Compound	Symmetry	System	Theory	Volume per atom [Å³ per atom]	measured
Hf4CN3	R-3m	under uniaxial strain of +3% in the [0001] direction	DFT (PBEsol)	11.7	-
C14 Laves phase NbFe2	P63/mmc	-	DFT (PBE)	13.0	-
Fe6Co5Ni	Pmmm	under uniaxial strain of +1.6% in the [010] direction	DFT (PBE)	11.6	-
nevskite (BiSe)	P-3m1	-0.5% biaxial strain in the (0001) plane	GFN1-xTB (tight binding)	26.6	unstrained BiSe (Fm-3m): volume = 26.87 Å³/atom (diffraction)
CoSnH3	Cmcm	+1.5% uniaxial strain along [001]	PBE+D3(BJ)	10.1	-
ZrTa4C5	C2/m	(001) in-plane biaxial strain of -1.2%	PET-OMat-S (machine-learned potential)	11.3	-
Ba2ZrTiO6	Fm-3m	-	TPSS	13.8	-
GaPO4	I-4	-	DFT (PBEsol)	15.1	GaPO4 (P3121): volume = 12.60 Å³/atom (173 K, diffraction)
GeBi2Sb2Te7	P3m1	-	rev-vdW-DF2	32.5	-
cubic perovskite PbSnO3	-	-	PET-OMat-S (machine-learned potential)	14.1	PbSnO3 (Fd-3m): volume = 15.39 Å³/atom (diffraction)
Fe3CoPd2	P3m1	-	PET-OMat-S (machine-learned potential)	13.0	-
InAlS3	Cm	-	PBE+D3(BJ)	20.7	-
In4As3P	P-43m	(001) in-plane biaxial strain of +2.4%	PBE+D3(BJ)	28.6	-
Mg2CdO3	Immm	(001) in-plane biaxial strain of -1.5%	PET-OMat-S+D3(BJ) (machine-learned potential)	10.6	-
Sn2ZrGeS4Se4	C2	-	SCAN	29.7	-
MgCoO2	Cm	-	SevenNet-l3i5 (machine-learned potential)	12.2	-
ZnPbPAs	P3m1	-	DFT (PBEsol)	24.7	-
La2Y3LuO9	Cm	-	DFT (PBE)	14.8	-
AuIn2	Fm-3m	-	DFT (PBEsol)	23.1	volume = 22.91 Å³/atom (diffraction)
Ba3WO6	Fm-3m	-	r2SCAN meta-GGA	17.4	-
AlPO4	I-4	-	r2SCAN meta-GGA	15.4	volume = 12.94 Å³/atom (diffraction)
NiAs-type CrTe	P63/mmc	(11-20) in-plane biaxial strain of +2.4%	DFT-LDA	21.5	unstrained CrTe (P63/mmc): volume = 21.31 Å³/atom (diffraction)
Na3SbS3	R3c	-	revPBE+D3(BJ)	21.6	-
Mo	Im-3m	at 1.5 GPa	CHGNet 0.3.0 (machine-learned potential)	15.8	Mo (Im-3m) at ambient pressure: volume = 15.58 Å³/atom (diffraction)
CuInSe2	P-4m2	-	WC	24.2	CuInSe2 (I-42d): volume = 24.30 Å³/atom (293 K, diffraction)
BAlN2	P-4m2	-	PET-MAD-S 1.6 (machine-learned potential)	8.0	-
Ti3Hf2C2N3	Imm2	-	r2SCAN meta-GGA	10.7	-
LiNbO3-type MnTiO3	-	(0001) in-plane biaxial strain of -0.75%	MACE-MPA-0 (machine-learned potential)	11.4	unstrained MnTiO3 (R-3): volume = 10.89 Å³/atom (diffraction)
Fe5Co2	Fmmm	(001) in-plane biaxial strain of +1.6%	DFT (PBEsol)	11.2	-
wurtzite ZnTe	P63mc	-	Stillinger-Weber (force field)	28.4	volume = 27.59 Å³/atom (diffraction)
NaLi7O4	P-43m	-	PBE+D2	8.3	-
In6CrO12	R-3	-	DFT (PBEsol)	11.9	-